1. In₆Sr₄O₁₂Te (I4̄3m): PBEsol+D3(BJ) theoretical energy gap 1.09 eV
2. SrSn2Se3 (Immm): r2SCAN+rVV10 theoretical energy gap 0.76 eV
3. Al₃GaN₄ (P4̄3m), +0.75% equibiaxial strain in (111): DFT-HSE06 theoretical energy gap 4.59 eV [expt.: Al0.75Ga0.25N (alloy, wurtzite, P63mc): band gap = 5.25 eV (film, 300 K, deep-UV photoluminescence)]
4. ZnV₂N (R3̄m): r2SCAN+D3(BJ)-ATM theoretical energy gap 0.00 eV
5. RhAgRbKF₆ (F4̄3m): DFT-HSE06 theoretical energy gap 3.78 eV
6. Co₂WTa₃ (Fmm2), +1.5% biaxial strain in (001), no Poisson relaxation: DFT-PBEsol theoretical energy gap 0.00 eV
7. Cu5Sn (P2/m): DFT-HSE06 theoretical energy gap 0.00 eV [expt.: Cu5Sn (phase not stated): band gap = 0 eV (metallic, no gap)]
8. SnAu₂Ba (R3̄m): DFT-r2SCAN theoretical energy gap 0.00 eV
9. CrCaBr₅Cl (P1): DFT (LDA) theoretical energy gap 0.00 eV
10. InB₄N₄P (R3m): DFT-HSE06 theoretical energy gap 0.00 eV
11. Zn₂Au₂CaSr (C2/m): DFT-HSE06 theoretical energy gap 0.00 eV
12. Pd₄Ti (I4/m): PBEsol+SOC theoretical energy gap 0.00 eV
13. SnSiC (P-3m1), +3% uniaxial strain along [1-100]: rVV10 theoretical energy gap 0.00 eV
14. Rb2Mg2PBi (P4mm), on the lattice of K2Mg2PBi: r2SCAN+D4 theoretical energy gap 1.34 eV
15. AlSc₅YN₇ (R3m), -2% [11̄00] uniaxial strain: DFT-PBEsol theoretical energy gap 0.00 eV
16. Ti₂HfSiC₄ (P3m1), +1.6% equibiaxial strain in (0001): DD-RSH-CAM theoretical energy gap 1.42 eV
17. Zr₆CN₅ (P3̄m1): DFT-HSE06 theoretical energy gap 0.00 eV
18. GeSi₇ (P4̄m2), -1.5% [001] uniaxial strain: HSEsol theoretical energy gap 0.81 eV
19. elemental phosphorus (Amm2), +2% equibiaxial strain in (001): revPBE0 theoretical energy gap 2.35 eV [expt.: unstrained P (black phosphorus (orthorhombic), Cmce): band gap = 0.33 eV (4.4 K, scanning tunneling spectroscopy)]
20. ZnMg₂O₃ (P4₂/mmc): r2SCANh theoretical energy gap 3.35 eV
21. TlNbO4 (Pnc2), on the lattice of InNbO4: DD-RSH-CAM theoretical energy gap 4.55 eV
22. Sc₄PN₃ (Pm3̄m): HISS theoretical energy gap 0.28 eV
23. AlGaAs₂ (P2/m): DFT-HSE06 theoretical energy gap 0.68 eV
24. AuCs₂As (Cmcm), +1.5% biaxial strain in (001), no Poisson relaxation: DFT-HSE06 theoretical energy gap 1.53 eV